Computed values

Task: estimate the BEEF-vdW result for orthoferrite SmFeO3 (space group Pnma).
Answer: length of lattice vector a 5.717 Å, b-axis length 7.768 Å and c-axis lattice parameter 5.423 Å
When it is measured, a = 5.595, b = 7.707, c = 5.399 Å (powder XRD, on the paper's own axes).